Calculated properties

* zinc blende GaP in F-43m, (110) facet, 9.7 Å thick layer: PBE0@PBE IP 6.11 eV; vs experiment: ionisation energy = 6.01 eV ((110) face)
* Ta2O5 in Cmmm, (010) facet, 13.0 Å thick layer: PBE IP 5.57 eV
* alpha-As, freestanding sheet, 1-layer slab: LDA IP 5.45 eV
* In6Te3SeS2, freestanding sheet: PBE (remark: doubtful) IP 5.59 eV
* ordered Ge0.5Si0.5O2 in Cmmm, (100) facet, 9.2 Å thick layer: PBE IP 7.76 eV
* YAlO3 in R-3c, (11-20) surface, 7.9 Å film: PBE IP 6.59 eV
* SnSSe in P6_3mc, freestanding sheet, 2L: r2SCAN+D3(BJ) (remark: doubtful) IP 6.67 eV
* BiSbSTe2 in R3m, freestanding sheet, 2L: PBE+D3(BJ) (remark: doubtful) IP 4.34 eV
* AlN in F-43m, (110) facet, 18.6 Å thick layer: r2SCAN+rVV10 IP 5.85 eV; vs experiment: AlN (P63mc): ionisation energy = 9.5 eV (air-exposed epitaxial film, unchanged after sputter and anneal, synchrotron ARUPS)
* MgZnSn6O8, freestanding sheet: PBE+D3 (remark: doubtful) IP 5.15 eV
* AuAlC2N4 in C2/m, (010) facet, 6.3 Å thick layer: PBEsol IP 5.93 eV
* Mo3S4Te2, sheet: LDA (remark: doubtful) IP 4.92 eV
* Si2P2S in Cmc2_1, (010) facet, 9.4 Å thick layer: PBEsol IP 5.51 eV
* wurtzite CdS in P6_3mc, (10-10) facet, 10.9 Å thick layer: r²SCAN IP 6.21 eV; vs experiment: CdS (P63mc): ionisation energy = 7.21 eV
* B2AsSb in P3m1, (11-20) facet, 5.3 Å thick layer: HSEsol (remark: doubtful: the step to a band edge, which was taken from another method's bands, may not hold here) IP 5.69 eV
* Sr2ZrTiO6 in I4/m, (100) surface, 8.4 Å film: r²SCAN IP 6.26 eV
* W4SeS7, neutral S vacancy (site 3 of 3) in a sheet, 36-atom cell: PBE (remark: doubtful) IP 5.58 eV
* orthorhombic MgGeN2 in Pna2_1, (100) facet, 5.6 Å thick layer: LDA IP 5.07 eV
* GaSe in P-6m2, sheet, 3 layers: PBE+D3(BJ) IP 5.31 eV; vs experiment: GaSe (P-6m2): ionisation energy = 5.4 eV (ultraviolet photoemission in ultrahigh vacuum)
* R8 Ge in R-3, (11-20) surface, 17.5 Å film, hydrogen-capped: r²SCAN IP 4.34 eV
* ordered Hf0.5Zr0.5O2 in Pmmn, (010) facet, 5.4 Å thick layer: PBE IP 4.85 eV
* Hf2TiSnS8 in P2/m, freestanding sheet, 1-layer slab: LDA IP 6.45 eV
* ordered Sc0.8Al0.2N in Immm, (010) facet, 8.9 Å thick layer: HSE03 IP 4.08 eV
* ZnHgSSe in R3m, (11-20) facet, 8.1 Å thick layer: PBEsol IP 5.71 eV
* wurtzite InN in P6_3mc, (11-20) facet, 3.6 Å thick layer: PBE IP 5.46 eV
* CaBe2As2 in P-3m1, (11-20) facet, 5.7 Å thick layer: HSE06 IP 4.54 eV
* β-Si3N4, (0001) facet, 5.8 Å thick layer: WC IP 6.14 eV
* α-cristobalite SiO2 in P4_12_12, (100) facet, 4.9 Å thick layer: PBE IP 8.53 eV; vs experiment: SiO2 (amorphous): ionisation energy = 9.4 eV
* ordered Hf0.5Zr0.5S2 in C2/m, freestanding sheet, 1-layer slab: HSE06 IP 6.94 eV
* wurtzite MgTe in P63mc, (10-10) surface, 12.0 Å film: PBE+D3 IP 5.99 eV
* LaNbO4 in I41/a, (001) surface, 11.7 Å film: PBE IP 6.91 eV
* MgPbO2 in P4mm, sheet, 1 layer: LDA (remark: doubtful) IP 4.38 eV